barium strontium manganese oxide (BaSrMnO4) (space group #107)
functional: MS-PBEl
largest atomic spin magnetic moment: 2.659 Bohr magnetons

Rb5RhSeO2 (space group #123)
functional: DFT (r2SCAN)
lattice parameter a: 5.604 Å
length of lattice vector c: 9.279 Å
D_calc: 3.654 g/cm^3
average nearest-neighbor distance ⟨dNN⟩: 2.600 Å

ordered GaSe0.5S0.5 (space group #160), ε_biax = +2% in the (0001) plane
functional: PET-OMat-S+D3(BJ) (machine-learned potential)
remark: without LO-TO splitting
ω_max(Γ): 315 cm-1
observed: unstrained GaSe0.5S0.5 (alloy, layered hexagonal, P63/mmc): highest zone-centre phonon 340 cm⁻¹ (Raman spectroscopy)

Co-Ni compound Co4Ni (space group #71)
functional: PET-OMat-S (machine-learned potential)
Hill shear modulus: 95.96 GPa
Hill Young's modulus EH: 242.2 GPa
Poisson's ratio from the Hill-averaged bulk and shear moduli: 0.262
longitudinal acoustic velocity (polycrystalline average): 5.743 km s⁻¹
shear sound speed (polycrystalline): 3.260 km s⁻¹
elastic Debye temperature θD: 487.8 K

Pb4ZnSe5 (space group R-3m)
functional: PET-MAD-S 1.6 (machine-learned potential)
C11: 50.60 GPa
C12: 62.65 GPa
C13: 42.50 GPa
C33: 81.79 GPa
C44: 23.48 GPa

strontium aluminum zirconium oxide (SrAl2ZrO6) (space group #155)
functional: SevenNet-l3i5+D3(BJ) (machine-learned potential)
enthalpy of formation: -3.09 eV per atom

LuAlH6 (space group R-3m), at 2 GPa
functional: r²SCAN+D4
effective mass of electrons: 0.29 m_e

cesium rubidium technetium oxide (CsRb2TcO4) (space group #82)
functional: r²SCAN-L
cell volume per atom: 22.0 Å³ per atom

Cd3Zn2S2Te3 (space group Imm2)
functional: DFT-PBEsol
effective mass of electrons: 0.08 m_e

GaAl3AsSb3 (space group P3m1)
functional: SCAN
DOS near EF (about ±0.2 eV): 0.025 states/eV per atom

Sr-Ni-In compound SrNiIn (space group #62)
functional: DFT-PBEsol
compression modulus: 56 GPa

Li2Bi2O2SSe (space group #99)
functional: SevenNet-l3i5+D3(BJ) (machine-learned potential)
cell volume per atom: 16.8 Å³ per atom

zirconium gold carbide (Zr2Au2C) (space group #166)
functional: DFT (r2SCAN)
enthalpy of formation: -0.69 eV per atom

Cr-Ni compound CrNi2 (space group #62)
functional: DFT-PBEsol
calculated band gap: 0.00 eV

Tl2RbAsF6 (space group Fm-3m), on the lattice of Cs2RbAsF6
functional: G0W0+BSE
lowest direct exciton binding energy: 1.144 eV
energy of the lowest optically active exciton: 3.422 eV
threshold energy for strong absorption (10 per micrometer): 3.296 eV
optical reflectance for 589 nm light: 8.348 %
n(589 nm): 1.813

Mn-Cu-In compound Mn2CuIn3 (space group #123)
functional: MACE-MPA-0 (machine-learned potential)
compression modulus: 66 GPa

Co-Pt-Cu compound Co2PtCu2 (space group #166)
functional: EAM (force field)
cell volume per atom: 12.2 Å³ per atom

ordered Mg0.75Hg0.25Se (space group #25), keeping the Cd3HgSe4 lattice
functional: hybrid DFT (HSE06)
calculated minimum direct band gap: 2.077 eV

strontium calcium copper nitride (SrCaCuN) (space group #63)
functional: DFT (r2SCAN)
cell volume per atom: 21.4 Å³ per atom

PbSnO3 (space group C2/m), +0.75% biaxial strain in the (001) plane
functional: rev-vdW-DF2
strain energy per atom: 0.887 meV per atom
mean in-plane stress σ∥ (positive = tensile): 1.418 GPa

ordered NbGa0.75Al0.25 (space group #25)
functional: optB86b-vdW
remark: doubtful: it includes the strain energy of another functional's geometry
enthalpy of formation: -0.34 eV per atom

RhCo3Ni2Pt6 (space group I4/mmm)
functional: DFT-PBEsol
shear sound speed (polycrystalline): 2.694 km s⁻¹
elastic Debye temperature θD: 379.5 K

Nb2SbO7F (space group #65), biaxially strained by +3% in the (001) plane, cell otherwise fixed
functional: SevenNet-l3i5 (machine-learned potential)
strain energy per atom: 32.05 meV per atom
mean in-plane stress σ∥ (positive = tensile): 12.43 GPa

MnPt7 (space group I4/mmm), +1.5% uniaxial strain along [110], other dimensions held
functional: PBEsol+DMFT
maximum PM-phase persistent d-shell moment: 3.966 Bohr magnetons
largest instantaneous d-shell magnetic moment: 4.069 Bohr magnetons